Crystal & Symmetry & System & Method & Remark & Result & observed \\
\hline
NbWSi4 & Amm2 & - & DFT-PBE & - & V/N 14 Å³/atom & - \\
β-TiPt & - & - & DFT-PBE & - & V/N 16 Å³/atom & volume = 16.26 Å³/atom (diffraction) \\
CoNi$_{3}$Si$_{8}$ & Cmmm, no. 65 & - & DFT-PBE & - & electronic DOS in a window of about ±0.4 eV centered on the Fermi energy 0.213 states/eV per atom & - \\
CdZnSeTe & R3m, no. 160 & -1.2% (10$\bar{1}$0) biaxial strain & DFT (LDA) & - & unit cell dimension c 20.80 Å; crystallographic density D$_{x}$ 5.975 g/cc; ⟨d$_{NN}$⟩ 2.539 Å; minimum first-shell distance around Zn 2.507 Å; largest Zn–ligand distance in the first coordination shell 2.573 Å; strain perpendicular to the (10$\bar{1}$0) plane 1.256 % & - \\
BaCaCu2O4 & Amm2 & - & PET-OMAD-S (machine-learned potential) & - & V/N 14 Å³/atom & - \\
TaNbO$_{5}$ & Pm, no. 6 & - & DFT (LDA) & - & heat of formation -3.1 eV per atom & - \\
Sb2S3 & - & sheet & optB88-vdW & - & calculated minimum vertical band gap 1.148 eV & - \\
BP & - & free-standing 2D crystal & DFT (LDA) & without LO-TO splitting & ω$_{max}$(Γ) 985 cm^-1 & - \\
Zr$_{4}$CoAs & P4/mcc, no. 124 & - & DFT-PBE & - & V/N 19 Å³/atom & - \\
SnBiSbSe$_{4}$ & - & free-standing 2D crystal & LDA (VWN) & - & calculated energy gap 0.5 eV & - \\
BiLaO3 & R3c & - & DFT-PBEsol & - & V/N 17 Å³/atom & - \\
PbMgI$_{4}$ & R$\bar{3}$m, no. 166 & - & DFT (LDA) & doubtful: it includes the strain energy of another functional's geometry & heat of formation -0.9 eV per atom & - \\
Al2AsSb & R3m & - & DFT-PBE & - & V/N 27 Å³/atom & - \\
Cu$_{8}$O$_{3}$S & P$\bar{4}$2m, no. 111 & -2% axial strain in the [110] direction & DFT-PBEsol & - & directional harmonic mean hole mass ⟨1/m$_{h}$*⟩⁻¹ 0.325 m_0; strain-induced change in total energy -0.029 meV per atom; stress along the uniaxial loading direction (positive for tension) 0.045 GPa & - \\
L21 MnRh$_{2}$Sn & - & - & DFT-PBE & - & electronic DOS in a window of about ±0.2 eV centered on the Fermi energy 0.486 states/eV per atom; average Fermi velocity 4.218 10⁵ m/s; spin polarisation in the vicinity of the Fermi level 8.94 %; maximum atom-resolved spin moment 3.744 μ_B & - \\
CdHgCl$_{4}$ & C2/m, no. 12 & - & BLYP+D3 & - & heat of formation -1.3 eV per atom & - \\